We ran PET-OMAD-S (machine-learned potential) on tetragonal BaMgPF (P4/nmm) and found that its volume per atom is 21.7 Å³ per atom.
When HfAlSi (P3212) is calculated with PET-OMat-S (machine-learned potential) (remark: without LO-TO splitting), the top zone-centre optical mode is 318 cm⁻¹.
When tetragonal CaGaP (P4/nmm) is calculated with SevenNet-l3i5 (machine-learned potential) (remark: without LO-TO splitting), the top zone-centre optical mode is 379 cm⁻¹.
When orthorhombic ScZnRhO4 (Imma) is calculated with HSE, the a is 6.104 angstrom, the lattice constant b is 6.153 angstrom, the unit-cell edge length c is 8.436 angstrom, the crystal density is 5.813 g/cm³, the ⟨dNN⟩ is 2.009 angstrom and the average distance from Sc to its 6 nearest neighbors is 2.092 angstrom.
We ran HSE03 on tetragonal Sc2Se (P4/nmm) (remark: without LO-TO splitting) and found that its top zone-centre optical mode is 248 cm⁻¹.
When tetragonal LiZn2AlS4 (I-42m) is calculated with r²SCAN, the softest optical mode frequency at q = 0 (negative if unstable) is 101.3 cm⁻¹, the direction-averaged optical dielectric constant is 4.717, the zero-frequency electronic refractive index (directional average) is 2.172 and the optical anisotropy Δn (ne − no) is 0.002.
When Y3GaO6 (Cmc21) (at 12 GPa) is calculated with r²SCAN, the volume per atom is 12.4 Å³ per atom.
We ran HSE12s on hexagonal Co6ZnGaSi4 (P6/mmm) and found that its computed E_gap is 0.00 eV.
We ran PET-MAD-S 1.6 (machine-learned potential) on hexagonal Na2Cu2SeTe (P-6m2) (remark: without LO-TO splitting) and found that its top zone-centre optical mode is 232 cm⁻¹.
When triclinic MoOBr4 (P1) is calculated with r2SCAN+D3(BJ), the computed E_gap is 0.78 eV.
We ran r²SCAN on In6WO12 (R-3) (-1.2% uniaxial strain along [0001]) (remark: without LO-TO splitting) and found that its top zone-centre optical mode is 828 cm⁻¹.
We ran MACE-MPA-0 (machine-learned potential) on cubic ScCoPdIn (F-43m) (remark: without LO-TO splitting) and found that its top zone-centre optical mode is 195 cm⁻¹.
When cubic GaAl3N4 (P-43m) (under biaxial strain of -0.75% in the (001) plane) is calculated with evGW0@r2SCAN, the computed E_gap is 5.06 eV. Experiment gives Al0.75Ga0.25N (alloy, wurtzite, P63mc) a band gap of 5.25 eV (film, 300 K, deep-UV photoluminescence).
We ran HSE on cubic ZrPtCuAl (F-43m) and found that its compression modulus is 164 GPa.
We ran DD-RSH-CAM on tetragonal MgCd2HgTe4 (I-42m) and found that its computed E_gap is 1.79 eV.
When TiPt6Pd (P4/mmm) (at 10 GPa) is calculated with HSE (remark: without LO-TO splitting), the top zone-centre optical mode is 222 cm⁻¹.
We ran r²SCAN on monoclinic TlMgInI2Br4 (C2) (at the lattice parameters of TlCdInI2Br4) (remark: without LO-TO splitting) and found that its top zone-centre optical mode is 220 cm⁻¹.
When cubic Mn2CoAl (F-43m) (+4.5% [110]/[001] shear strain) is calculated with r²SCAN (remark: doubtful: the run may have ended in a false, metastable or unconverged electronic or spin state), the magnetic moment per atom is 2.00 Bohr magnetons per atom. In experiments on unstrained Mn2CoAl (F-43m), the saturation moment per atom is 0.4825 μB (polycrystal, spontaneous magnetisation from isotherms at 2 K up to 10 T).
We ran GGA-PBEsol on VTa3CN3 (P3m1) and found that its heat of formation is -1.05 eV atom⁻¹.
When tetragonal BaMgCu (P4/nmm) (at the lattice parameters of BaMgAu) is calculated with r²SCAN, the softest optical mode frequency at q = 0 (negative if unstable) is 46.28 cm⁻¹.
When tetragonal TiSnO4 (I-4m2) (under biaxial strain of +1.5% in the (001) plane) is calculated with r²SCAN, the computed minimum vertical band gap is 3.050 eV.
We ran SevenNet-l3i5 (machine-learned potential) on hexagonal LaPd2Al (P6_3/mmc) and found that its softest optical mode frequency at q = 0 (negative if unstable) is 47.67 cm⁻¹.
We ran r2SCAN-L on tetragonal Ir2ZnGe (P4/mmm) (remark: doubtful) and found that its average vF is 3.420 10⁵ m/s.
We ran HSE on monoclinic LaNbS4 (P2/c) and found that its computed E_gap is 1.69 eV.